Calculated properties

Formula & Symmetry & Theory & Remark & Result & experiment \\
\hline
CsRbNiO$_{2}$ & Cmcm, #63 & HSE06 & - & ρ 4.082 g/cm3; mean nearest-neighbour (NN) spacing 2.193 Å; lattice parameter along the a axis 6.143 Å; cell length b 13.40 Å; c 6.109 Å; Cs–neighbour distance averaged over the 5 closest atoms 3.077 Å & - \\
MoGeAs & P4/nmm, #129 & r2SCAN & - & ρ 8.298 g/cm3; mean nearest-neighbour (NN) spacing 2.626 Å; lattice parameter along the a axis 3.560 Å; c 7.691 Å; ⟨d⟩ from the Mo site to its 9 NNs 2.689 Å & - \\
Hf$_{3}$SSe$_{5}$ & P3m1, #156 & r²SCAN+D3(BJ) & - & ρ 7.172 g/cm3; mean nearest-neighbour (NN) spacing 2.640 Å; lattice parameter along the a axis 3.733 Å; c 18.46 Å; ⟨d⟩ from the Hf site to its 6 NNs 2.647 Å & - \\
Sr2CaRuO6 & I4/m & PBEsol & - & ρ 5.142 g/cm3; lattice parameter along the a axis 5.657 Å; c 8.322 Å; Sr–neighbour distance averaged over the 12 closest atoms 2.888 Å & - \\
InLaTe2 & R3m & r2SCAN & - & ρ 5.530 g/cm3; mean nearest-neighbour (NN) spacing 3.282 Å; lattice parameter along the a axis 4.628 Å; c 24.72 Å; ⟨d⟩ from the La site to its 6 NNs 3.244 Å & - \\
ZrRuPtZn & Pmmm, #47 & r2SCAN & - & ρ 12.04 g/cm3; mean nearest-neighbour (NN) spacing 2.700 Å; lattice parameter along the a axis 3.525 Å; cell length b 4.091 Å; c 4.329 Å; ⟨d⟩ from the Pt site to its 14 NNs 2.923 Å & - \\
Na$_{8}$SeO$_{3}$ & Pm$\bar{3}$m, #221 & r2SCAN & - & ρ 2.591 g/cm3; mean nearest-neighbour (NN) spacing 2.497 Å; lattice parameter along the a axis 5.841 Å; Se–neighbour distance averaged over the 8 closest atoms 2.693 Å; O–neighbour distance averaged over the 8 closest atoms 2.479 Å & - \\
Rb$_{2}$PdSeS & C2/m, #12 & r2SCAN & - & ρ 4.601 g/cm3; mean nearest-neighbour (NN) spacing 2.827 Å; lattice parameter along the a axis 8.397 Å; cell length b 9.995 Å; c 7.459 Å; β (conventional cell) 116.4 ° & - \\
SrTa$_{2}$Pt$_{2}$ & I4/mmm, #139 & r2SCAN & - & ρ 12.62 g/cm3; mean nearest-neighbour (NN) spacing 2.776 Å; lattice parameter along the a axis 4.574 Å; c 10.57 Å; ⟨d⟩ from the Ta site to its 4 NNs 2.596 Å & - \\
OsC$_{4}$O$_{4}$ & Ibam, #72 & r²SCAN+rVV10 & - & ρ 3.684 g/cm3; mean nearest-neighbour (NN) spacing 1.232 Å; lattice parameter along the a axis 6.750 Å; cell length b 13.96 Å; c 5.782 Å; ⟨d⟩ from the Os site to its 4 NNs 1.942 Å & - \\
Ba$_{2}$RuRhSi$_{2}$ & P$\bar{4}$m2, #115 & PBEsol & - & ρ 5.695 g/cm3; mean nearest-neighbour (NN) spacing 2.695 Å; lattice parameter along the a axis 4.188 Å; c 8.892 Å; ⟨d⟩ from the Si site to its 4 NNs 2.375 Å & - \\
Sr$_{2}$LuFeO$_{6}$ & Fm$\bar{3}$m, #225 & HSE06 & not the ground state & ρ 6.622 g/cm3; mean nearest-neighbour (NN) spacing 2.062 Å; lattice parameter along the a axis 7.956 Å; ⟨d⟩ from the Lu site to its 6 NNs 2.143 Å & - \\
CuAu-ordered GaAlN$_{2}$ & - & r2SCAN & - & ρ 4.745 g/cm3; mean nearest-neighbour (NN) spacing 1.906 Å; lattice parameter along the a axis 3.140 Å; c 4.425 Å; shortest interatomic distance involving Ga 1.951 Å & - \\
3R-CuRhO$_{2}$ & - & PBEsol & - & ρ 7.138 g/cm3; mean nearest-neighbour (NN) spacing 1.877 Å; lattice parameter along the a axis 3.072 Å; c 16.95 Å; ⟨d⟩ from the Rh site to its 6 NNs 2.037 Å & a = 3.08, c = 17.09 Å \\
MgIn2GeN4 & Pm & r2SCAN & - & ρ 5.760 g/cm3; mean nearest-neighbour (NN) spacing 1.974 Å; lattice parameter along the a axis 5.477 Å; cell length b 3.351 Å; c 6.009 Å; β (conventional cell) 90.18 ° & - \\
AuMgBi & P3m1, #156 & PBEsol & - & ρ 10.26 g/cm3; mean nearest-neighbour (NN) spacing 2.802 Å; lattice parameter along the a axis 4.591 Å; c 3.813 Å; ⟨d⟩ from the Mg site to its 3 NNs 2.731 Å & - \\
Sr$_{2}$BaIn & P4mm, #99 & r2SCAN & - & ρ 3.746 g/cm3; mean nearest-neighbour (NN) spacing 3.720 Å; lattice parameter along the a axis 4.244 Å; c 10.52 Å; ⟨d⟩ from the In site to its 8 NNs 3.577 Å & - \\
Cs$_{2}$RuBr$_{5}$Cl & I4mm, #107 & r2SCAN & - & ρ 4.302 g/cm3; mean nearest-neighbour (NN) spacing 2.749 Å; lattice parameter along the a axis 7.692 Å; c 10.46 Å; mean shortest distance from Br to any other atom 2.510 Å; mean shortest distance from Cl to any other atom 2.321 Å & - \\
LiSr$_{2}$O$_{6}$I & R$\bar{3}$, #148 & r2SCAN & - & ρ 5.417 g/cm3; mean nearest-neighbour (NN) spacing 2.046 Å; lattice parameter along the a axis 5.618 Å; c 13.63 Å; ⟨d⟩ from the Li site to its 6 NNs 2.105 Å & - \\
Mg$_{2}$Sc$_{2}$Rh$_{3}$ & R$\bar{3}$m, #166 & r2SCAN & - & ρ 5.966 g/cm3; mean nearest-neighbour (NN) spacing 2.684 Å; lattice parameter along the a axis 4.497 Å; c 21.32 Å; mean radius of the first coordination shell around the rhodium site 2.858 Å & - \\
CrGa$_{2}$ & P6/mmm, #191 & r2SCAN & - & ρ 6.843 g/cm3; mean nearest-neighbour (NN) spacing 2.618 Å; lattice parameter along the a axis 4.310 Å; c 2.887 Å; ⟨d⟩ from the Ga site to its 3 NNs 2.489 Å & - \\
YPd$_{3}$P & I4mm, #107 & PBEsol & - & ρ 8.661 g/cm3; mean nearest-neighbour (NN) spacing 2.430 Å; lattice parameter along the a axis 3.957 Å; c 10.76 Å; mean radius of the first coordination shell around the palladium site 2.326 Å & - \\
Ba3CaN2O & P4/mmm & r2SCAN & - & ρ 4.782 g/cm3; mean nearest-neighbour (NN) spacing 2.530 Å; lattice parameter along the a axis 4.004 Å; c 10.74 Å; ⟨d⟩ from the Ca site to its 2 NNs 2.289 Å & - \\
Zr$_{6}$Al$_{2}$GaC$_{3}$ & C2/m, #12 & r2SCAN & - & ρ 5.699 g/cm3; mean nearest-neighbour (NN) spacing 2.476 Å; lattice parameter along the a axis 5.753 Å; cell length b 9.962 Å; c 7.441 Å; β (conventional cell) 104.9 ° & - \\